{"formula": "tetragonal YLuNbAsO8", "sg": "I-4m2, No. 119", "xc": "TASK", "remark": "doubtful", "hole mass (harmonic mean over directions) [m_e]": 6.146}
{"formula": "LaSc2F3At6", "sg": "Cm", "xc": "r2SCAN+D3(BJ)", "calculated band gap [eV]": 1.62}
{"formula": "tetragonal Ti4Al", "sg": "I4/m, No. 87", "case": "on the lattice of Zr4Al", "xc": "DFT (PBEsol)", "density of states within about 0.2 eV of the Fermi level [states/eV per atom]": 1.491, "spin polarisation near the Fermi level [%]": 8.02, "largest spin moment on one atom [μB]": 0.147, "Drude plasma energy (mean over directions) [eV]": 2.160, "Drude plasma energy (in the basal plane) [eV]": 2.224, "Drude plasma energy (along c) [eV]": 2.025}
{"formula": "GaCl", "sg": "Cmcm", "case": "-0.8% uniaxial strain along [001]", "xc": "LDA (VWN)", "calculated smallest direct gap [eV]": 0.334}
{"formula": "Cr3Si", "sg": "Pm-3n", "case": "-2.4% biaxial strain in the (001) plane", "experimental value": "unstrained Cr3Si (A15, Pm-3n): band gap 0 eV (metallic, no gap)", "xc": "DFT (PBEsol)", "calculated band gap [eV]": 0.00}
{"formula": "PtRu3", "sg": "Pm-3m", "xc": "DFT-LDA", "density of states within about 0.2 eV of the Fermi level [states/eV per atom]": 1.019, "mean Fermi velocity [10⁵ m/s]": 6.031}
{"formula": "tetragonal Ba2HFCl2", "sg": "P-4m2, No. 115", "case": "on the lattice of Sr2HFCl2", "xc": "HSE06 hybrid DFT", "calculated band gap [eV]": 4.74}
{"formula": "cubic MnZrF6", "sg": "Fm-3m", "case": "+0.5% biaxial strain in the (001) plane", "xc": "r2SCAN meta-GGA", "remark": "without LO-TO splitting", "highest zone-center phonon frequency [cm-1]": 633}
{"formula": "monoclinic K2ThCu2S4", "sg": "C2/m, No. 12", "case": "at 6 GPa", "xc": "HSE06 hybrid DFT", "longest distance from S to its first shell of neighbours [Å]": 2.377, "change in volume [%]": -10.84}
{"formula": "rhombohedral NaBiSTe", "sg": "R3m, No. 160", "xc": "DFT-LDA", "formation energy [eV/atom]": -0.66}
{"formula": "tetragonal Na2NbO3F", "sg": "I4mm, No. 107", "xc": "r2SCAN+D3(BJ)-ATM", "remark": "doubtful: it includes the strain energy of another functional's geometry", "formation energy [eV/atom]": -2.76}
{"formula": "beta-Zn2P2O7", "xc": "DFT (PBEsol)", "remark": "doubtful: two programs disagree under PBEsol; without LO-TO splitting", "highest zone-center phonon frequency [cm-1]": 1091}
{"formula": "orthorhombic LaNiIn2Si", "sg": "Imm2, No. 44", "case": "on the lattice of LaPdIn2Si", "xc": "MACE-MPA-0 (machine-learned potential)", "lowest optical phonon at the zone centre (negative if imaginary) [cm⁻¹]": -40.66}
{"formula": "Pt3Cu", "sg": "I4/mmm", "xc": "MACE-MPA-0 (machine-learned potential)", "energy relative to the Cmmm structure [meV/atom]": 32.16}
{"formula": "tetragonal CdHgZn2S4", "sg": "P-42m, No. 111", "xc": "Hartree-Fock+SOC", "volume [Å³/atom]": 24.5}
{"formula": "scheelite-type YVO4", "experimental value": "highest zone-centre phonon 829.4 cm⁻¹ (Raman scattering)", "xc": "r2SCAN meta-GGA", "remark": "without LO-TO splitting", "highest zone-center phonon frequency [cm-1]": 847}